CaCuO2 (P4/mmm): theory against experiment

Band gap. Calculations give 0.00 eV with DFT-LDA, 0.85 eV with r2SCAN+U, 2.36 eV with HSE06 hybrid DFT, 0.00 eV with r2SCAN+D3(BJ), 0.19 eV with r2SCAN meta-GGA, 0.00 eV with GGA-PBEsol, 0.85 eV with r2SCAN+U+rVV10, 0.00 eV with GGA-PBE, 0.00 eV with PW91+U, 0.00 eV with PBE+U, 0.00 eV with PBE+D3, 0.00 eV with PBE+D4, 0.00 eV with vdW-DF3-opt1 and 0.00 eV with WC. Experiment gives 1.5 eV.

Bulk modulus. Calculations give 135.8 GPa with WC, 141 GPa with r2SCAN+rVV10, 118 GPa with GGA-PBE, 103 GPa with CHGNet 0.3.0 (machine-learned potential), 137 GPa with r2SCAN meta-GGA, 126.1 GPa with MACE-MPA-0 (machine-learned potential), 124.6 GPa with PET-OMat-S (machine-learned potential), 134.5 GPa with GGA-PBEsol, 114 GPa with SevenNet-0 (machine-learned potential), 130.2 GPa with PET-OMAD-S (machine-learned potential), 140 GPa with r2SCAN+U+rVV10 and 136 GPa with r2SCAN+U. In the lab it is 96 GPa.

Lattice constant a. Calculations give 3.821 Å with GGA-PBEsol, 3.833 Å with r2SCAN meta-GGA, 3.877 Å with GGA-PBE and 3.786 Å with DFT-LDA. Measurements give 3.85 Å (tetragonal).